DFT results

PBEsol run on trigonal In₂CS (#156) finished: lowest optical phonon at the zone centre (negative if imaginary) = 64.03 cm⁻¹
PBE+D3(BJ) run on CdTe, +2.4% biaxial (001) strain at constant perpendicular cell length (remark: without LO-TO splitting) finished: highest zone-center phonon = 135 cm-1 [experiment: unstrained CdTe (F-43m): highest zone-centre phonon 141 cm⁻¹ (Raman scattering)]
RPBE run on CoPd (R-3m), -1% uniaxial strain along [0001] finished: magnetic moment = 1.07 μB/atom [experiment: unstrained CoPd (Fm-3m): saturation moment per atom 1.16 μB (extrapolated to 0 K and infinite field, magnetic induction)]
PBEsol run on cubic Nb (#225) finished: density = 8.536 g/cm³, mean distance to the nearest neighbour = 2.946 Å, lattice constant a = 4.166 Å, mean distance from the Nb site to its 12 nearest neighbours = 2.946 Å [experiment: Nb (bc cubic, Im-3m): density 8.57 g/cm³ (293 K)]
vdW-DF-C09 run on orthorhombic Ru₁₁Mo (#25) finished: density of states within about 0.4 eV of the Fermi level = 0.862 states/eV per atom
HSE06@PBE run on orthorhombic ordered Mg₀.₇₅Hg₀.₂₅O (#65), under biaxial strain of -2.25% in the (100) plane finished: calculated band gap = 2.30 eV
rev-vdW-DF2 run on trigonal PtSnV₂Se₈ (#156), under biaxial strain of -1% in the (0001) plane finished: magnetic moment = 0.19 μB/atom
PBE run on Mg4AuBi2Sb3 (Pm), +2.4% uniaxial strain along [100] finished: volume = 31.3 Å³/atom
PBEsol run on RuCoPtAg (Pmmm) finished: longest distance from Ru to its first shell of neighbours = 2.744 Å
vdW-DF-cx run on monoclinic ordered PbSiSe₁.₅Te₁.₅ (#8) finished: density of states within about 0.2 eV of the Fermi level = 0.288 states/eV per atom
MACE-MPA-0 (machine-learned potential) run on orthorhombic W₂MoCrC₄ (#25), under biaxial strain of -1% in the (001) plane finished: energy relative to the unstrained cell = 4.820 meV/atom, mean in-plane stress, positive in tension = -7.861 GPa
MACE-MPA-0 (machine-learned potential) run on tetragonal La₂RuAlO₆ (#87), under biaxial strain of +1.5% in the (001) plane finished: energy relative to the unstrained cell = 4.241 meV/atom, mean in-plane stress, positive in tension = 3.696 GPa
PBEsol run on GeSi3O8 (Cmmm) finished: lowest optical phonon at the zone centre (negative if imaginary) = 200.4 cm⁻¹, mean electronic relative permittivity = 3.670
LDA run on trigonal ordered In₀.₅Al₀.₅N (#156), +2% uniaxial strain parallel to [0001] finished: calculated band gap = 0.90 eV [experiment: In0.5Al0.5N (alloy, wurtzite, P63mc): optical gap 2.56 eV (film, sputtered on sapphire, degenerate n-type 10^20-10^21 cm-3, Burstein-Moss shifted)]
PET-OMAD-S (machine-learned potential) run on CuGaZn (Pmmm) finished: formation energy = -0.01 eV/atom
r2SCAN run on monoclinic Pt₃PdGeSi₃ (#6) finished: shortest distance from Si to its first shell of neighbours = 2.409 Å, longest distance from Si to its first shell of neighbours = 2.913 Å
LDA run on orthorhombic Fe₄Ni (#69), under biaxial strain of -0.5% in the (001) plane finished: volume = 10.3 Å³/atom
SCAN run on RbLiSe (F-43m) (remark: doubtful) finished: hole mass (harmonic mean over directions) = 2.622 m_e
PBE run on 4H-SiC (P63mc), +1.6% biaxial strain in the (11-20) plane, other dimensions held finished: electron effective mass = 0.35 m_e [experiment: unstrained SiC (4H, P63mc): electron mass 0.4 m_e (per valley with 3 valleys, used for Richardson constant on (0001))]
PBE0 run on SrCaTi2O6 (Cmcm), +1% biaxial strain in the (001) plane finished: calculated band gap = 4.18 eV
PBE run on GeHf2O6 (C222) finished: lowest optical phonon at the zone centre (negative if imaginary) = -60.41 cm⁻¹
LDA run on Rh finished: density of states at the Fermi level = 1.226 states/eV per atom, mean Fermi velocity = 6.417 10⁵ m/s, shear modulus (Hill average) = 183.8 GPa, Young's modulus (Hill average) = 462.5 GPa, elastic constant C11 = 503.1 GPa, elastic constant C12 = 227.1 GPa [experiment: shear modulus 153 GPa, Young's modulus 380 GPa (fcc), C11 413 GPa (single crystal), C12 194 GPa (single crystal)]
MACE-MPA-0 (machine-learned potential) run on monoclinic SnCdZn₂O₄ (#6) finished: volume = 14.7 Å³/atom
PBE run on orthorhombic TaWN₂ (#25), under biaxial strain of -0.75% in the (001) plane finished: volume = 10.5 Å³/atom
PBE+D4 run on GaTe, isolated sheet finished: ionization potential = 5.31 eV
PBE run on orthorhombic PdNi₃ (#65), +1% uniaxial strain parallel to [001] finished: lattice constant a = 5.150 Å, lattice constant b = 7.157 Å, lattice constant c = 2.646 Å, density = 9.619 g/cm³, mean distance to the nearest neighbour = 2.571 Å, shortest distance from Ni to its first shell of neighbours = 2.571 Å
MACE-MPA-0 (machine-learned potential) run on InGaAlN3 (Imm2) finished: elastic Debye temperature = 539.6 K
PET-MAD-S 1.6 (machine-learned potential) run on orthorhombic NaBF₄ finished: formation energy = -3.20 eV/atom [experiment: formation enthalpy -1844.7 kJ/mol (298 K)]
PBE run on orthorhombic Pb₂BiTaO₆ (#38), under biaxial strain of +0.5% in the (001) plane finished: calculated band gap = 1.58 eV
PBEsol run on In2Al3P2As3 (R3m), at 2 GPa finished: hole mass (harmonic mean over directions) = 0.229 m_e
r²SCAN+rVV10 run on moncheite (PtTe₂) (remark: doubtful) finished: mean Fermi velocity = 5.259 10⁵ m/s
MACE-MPA-0 (machine-learned potential) run on Pd2Au3Cu2Si3 (P2/m), -1.6% uniaxial strain along [010] finished: energy relative to the unstrained cell = 0.947 meV/atom, uniaxial stress, positive in tension = -1.284 GPa